DFT results

SCAN gives Mo4Se3Te5 (Pm, monoclinic) (remark: doubtful: it includes the strain energy of another functional's geometry) a ΔEf of -0.36 eV/atom.
optB88-vdW gives TiNbAl2 (Fm-3m, cubic) a wavenumber of the lowest-lying optical phonon at the Brillouin zone centre (negative if imaginary) of 141.8 cm⁻¹.
PBE+D3(BJ) predicts that WMoSeTe3 (Pm, monoclinic) ((001)-plane biaxial strain: +1%) has a maximum distance from Mo to its first-shell neighbors of 2.987 angstrom and a strain perpendicular to the (001) plane of -1.215 %.
PBE predicts that zincblende BP has an effective mass of electrons of 0.31 mₑ. When BP (F-43m) is measured, the electron mass is 0.67 m_e (zincblende, 300 K).
HSE06 predicts that a 2D form of Cr3CoS4Br4 (uniaxial ε = +1.2% along the shortest lattice translation) has a maximum local spin moment of 3.009 μB.
PET-OMat-S (machine-learned potential) gives CdZnSeTe (P3m1) (-1% biaxial strain in the (0001) plane) a strain energy per atom of 1.328 meV per atom and a mean in-plane stress (negative in compression) of -0.721 GPa.
PET-OMat-S (machine-learned potential) predicts that Mn2HgPb (P4/mmm, tetragonal) (remark: not the ground state) has a Voigt–Reuss–Hill shear modulus of 7.77 GPa, an aggregate Young's modulus Y (VRH) of 22.02 GPa, a Hill-averaged Poisson ratio of 0.416, a polycrystalline longitudinal elastic wave velocity vl of 2.267 km/s, a polycrystalline transverse sound velocity of 0.860 km/s and an elastic-constant Debye temperature TD of 106.2 K.
PET-OMAD-S (machine-learned potential) gives cotunnite HfO2 (Pnma, orthorhombic) a cell volume per atom of 9.7 A^3/atom. Experiment gives HfO2 (P21/c) a volume of 11.53 Å³/atom (diffraction).